Simulation summary

formula, symmetry, case, functional, remark, result, measured
S5 Se1 Te1 Zn7, R3m, uniaxial strain ε = +0.5% along [0001], HSE06, -, calculated Eg^dir 1.162 eV; ΔE vs. the undeformed cell 0.183 meV atom⁻¹; applied uniaxial stress (σ > 0 for tension) 0.575 GPa, -
Ga8 Hf1 Mn3, P3m1, at a pressure of 6 GPa, r2SCAN, -, R(589 nm) 63.04 %; index of refraction at 589 nm 3.600; extinction coefficient k at 589 nm 4.219; index of refraction at 193 nm 1.006; extinction coefficient k at 193 nm 2.767, -
Fe1 O4 Zn3, Amm2, magnetic ordering: 120° spiral, PBEsol+U, -, calculated VBM–CBM gap 0.64 eV, -
L10 NiFe, P4/mmm, +6.75% shear strain between [001] and [110], r2SCAN, -, magnetic moment 1.77 μB/atom, "unstrained NiFe (alloy, Fm-3m): saturation moment per atom = 1.64 μB (magnetic induction)"
Cd5S2Se2Te, P-1, -, HSEsol, -, calculated VBM–CBM gap 0.00 eV, -
Fe2 Mn1 Si3, Cmmm, -, r2SCAN+rVV10, -, mean atomic volume 13.1 A^3/atom, -
Se12 W1 Y6, R-3, -, MGGAC, -, calculated VBM–CBM gap 0.60 eV, -
Au3 Ga1 Te4, I-42m, -, PBEsol, -, stiffness matrix element C33 73.03 GPa; stiffness matrix element C44 17.76 GPa; Poisson's ratio (Hill) 0.411, -
gamma-glycine (C2H5NO2), -, -, r2SCAN+D3(BJ), -, electron effective mass 2.12 mₑ, -
15R-SiC, -, uniaxial strain ε = +1.6% along [1-100], PBEsol, -, mean atomic volume 10.5 A^3/atom, unstrained SiC (P3m1): volume = 10.33 Å³/atom (diffraction)
As2 O3, P6_3mc, -, PBEsol, -, mean atomic volume 12.0 A^3/atom, As2 O3 (P21/c): volume = 15.30 Å³/atom (diffraction)
Au6 Mg1 Pd1, I4/mmm, under biaxial strain of -2.4% in the (001) plane, v2-sregTM, -, R(589 nm) 63.20 %; index of refraction at 589 nm 1.683; extinction coefficient k at 589 nm 3.330; index of refraction at 193 nm 1.423; extinction coefficient k at 193 nm 1.512, -
Ga4 Y5, C2/m, -, PBEsol, -, calculated VBM–CBM gap 0.00 eV, -
Pt1 Re1 S2 Se2, Pm, -, RPA@r2SCAN, doubtful: it includes the strain energy of another functional's geometry, formation energy per atom -0.24 eV atom⁻¹, -
I1 O6 Pb1 Sc1, P312, -, r2SCAN, -, formation energy per atom -1.66 eV atom⁻¹, -
Br6 Rb2 Ta1, Fm-3m, -, BEEF-vdW, -, bulk modulus B 11 GPa, -
Cd1 F1 O2 P1, P2_1/m, -, rev-vdW-DF2, -, calculated Eg^dir 1.841 eV, -
Ni1 O3 Sr1, P6_3mc, -, PBEsol, -, bulk modulus B 83 GPa, -
In2 Y1 Zn1, P4/nmm, -, PET-OMAD-S (machine-learned potential), -, mean atomic volume 22.4 A^3/atom, -
Ba1 Ca1 O6 Ta2, P4/mmm, -, PBEsol, -, formation energy per atom -2.93 eV atom⁻¹, -
Sn8Ge3Pb5, Pm, -, PET-OMAD-S (machine-learned potential), -, "Hill shear modulus 15.08 GPa; Young's modulus E in the Hill approximation 39.94 GPa; Poisson's ratio (Hill) 0.324; speed of sound (longitudinal, polycrystalline) 2.951 km/s; speed of sound (shear waves, polycrystal) 1.505 km/s; elastic Debye temperature θD 154.4 K", -
Co5 Ru4, I4/mmm, -, r2SCAN+rVV10, -, DOS within ~0.2 eV of EF 0.886 states/eV per atom; degree of spin polarisation around EF -18.91 %; largest on-site spin moment 1.971 μ_B, -
Cu1 Ni1 Pd2 Sn4, C2/m, -, HISS, -, DOS within ~0.2 eV of EF 0.284 states/eV per atom, -
ordered Mg0.25Cd0.75S, P-4m2, -, r2SCAN, -, mean atomic volume 24.7 A^3/atom, -
CaCrMnP2, I-4m2, -, PET-OMat-S (machine-learned potential), -, "stiffness matrix element C44 71.26 GPa; Poisson's ratio (Hill) 0.135; speed of sound (longitudinal, polycrystalline) 5.364 km/s; speed of sound (shear waves, polycrystal) 3.484 km/s; elastic Debye temperature θD 453.4 K", -
Pt3 S3 Se1 Te4 Ti1, Cm, -, r2SCAN+D3(BJ), -, smallest first-neighbour distance of sulfur 2.357 Å; maximum first-shell bond length around sulfur 2.450 Å, -
Mo1 Rh8 Ta1, Cmmm, under biaxial strain of +2% in the (001) plane, r2SCAN, -, lattice constant a 3.932 Å; b lattice parameter 19.60 Å; cell length c 3.770 Å; crystal density 12.58 g/cc; mean nearest-neighbour (NN) spacing 2.694 Å; smallest first-neighbour distance of rhodium 2.650 Å, -
Co1 Nb6, I4/mmm, uniaxial strain ε = -0.75% along [001], TASK, -, DOS within ~0.2 eV of EF 0.953 states/eV per atom, -
K2NiF4-type Ca2SiO4, I4/mmm, at a pressure of 16 GPa, DSH, -, calculated Eg^dir 8.637 eV, -
Co2 Ge1 La2, R-3m, -, PBEsol+DMFT, -, maximum PM-phase persistent d-shell moment 0.146 μ_B; largest instantaneous d-electron local moment 1.407 μ_B; mass enhancement factor 1.160, -
Mn2CoAl, F-43m, +0.75% biaxial strain in the (110) plane, r2SCAN, -, crystal density 6.250 g/cc; mean nearest-neighbour (NN) spacing 2.552 Å; smallest first-neighbour distance of aluminum 2.550 Å; maximum first-shell bond length around aluminum 2.582 Å; out-of-plane strain normal to (110) -0.525 %, -
F6 K1 Mn1 Rb1, F-43m, spin arrangement: tetrahedral, Hartree-Fock, -, largest on-site spin moment 3.196 μ_B, -